Computed values

monoclinic ZnWO₄, Re replacing W, site fraction 1/4
functional: HSE
remark: doubtful: differences from other cells or methods may come from unequal k-meshes, smearings or other settings
max. atomic spin moment m_s: 0.468 μ_B

Ru₄Pd₂Ni₂Si₅Ge₃ [Cm, monoclinic]
functional: GAM
remark: doubtful: it includes the strain energy of another functional's geometry
heat of formation: -0.5 eV/atom

delta-TiCu [P4/mmm, tetragonal]
functional: vdW-DF-cx
volume per atom: 14 Å^3/atom
measured: volume 14.08 Å³/atom (diffraction)

NaLi₂Sb [Fm3̄m, cubic], (110) face, 16.7 Å thick
functional: HISS+SOC
ionization potential: 4.0 eV

Ta₂Co [I4/mcm, tetragonal], Mg replacing Co, site fraction 1/8
functional: HSE
substitution energy E_sub: 2.7 eV

W₂Mo₅ [I4/mmm, tetragonal], neutral W vacancy, Mo-rich limit, 35-atom supercell
functional: HSE
remark: doubtful: it includes the strain energy of another functional's geometry
E_f: 3.8 eV

Cs₂Mg₂Zn₆AsP₅ [Fmm2, orthorhombic]
functional: mBJ
electron effective mass: 0.30 m0

ZnAlAsS [R3m, rhombohedral], (112̄0) face, 3.9 Å thick
functional: DFT-LDA
ionization potential: 5.9 eV

zincblende ZnS [F4̄3m, cubic]
functional: GGA-PBEsol
volume per atom: 19 Å^3/atom
measured: volume 19.84 Å³/atom (diffraction)

Rh₆Zn₅B [Immm, orthorhombic]
functional: r2SCAN+SOC
density of states within about 0.4 eV of the Fermi energy: 0.617 states/eV per atom

fluorite-type CoSi₂, Cr replacing Co, site fraction 1/8
functional: HSE
substitution energy E_sub: 2.7 eV

T2-Ta₅B₂Si [I4/mcm, tetragonal], neutral interstitial B, supercell of 32 atoms
functional: HSE
density of states within about 0.4 eV of the Fermi energy: 0.221 states/eV per atom